According to rVV10, NiSe (space group R-3m) has a formation energy of -0.23 eV/atom. Experimentally, NiSe (phase not stated) has a formation enthalpy of -0.319 eV/atom (precipitated).
At the r2SCAN level, NbV3O10 (space group P1) shows a formation energy of -2.58 eV/atom.
At the r2SCAN level, Mo3WPt4 (space group Fmm2) shows a formation energy of -0.33 eV/atom.
At the PBEsol level, β-MoSi2 (space group P6222) shows a formation energy of -0.57 eV/atom. Experimentally, MoSi2 (I4/mmm) has a formation enthalpy of -137.1 kJ/mol (298 K, combustion calorimetry).
According to PBEsol, LaNbO4 (space group Cmc21) has a formation energy of -3.18 eV/atom.
According to PBEsol+SOC, Po3Se (space group Im-3m) (remark: doubtful: it includes the strain energy of another functional's geometry) has a formation energy of 0.03 eV/atom.
At the r2SCAN level, SrAuP (space group Immm) shows a formation energy of -0.97 eV/atom.
At the r2SCAN+rVV10 level, HfTiNbTe6 (space group Cm) shows a formation energy of -0.75 eV/atom.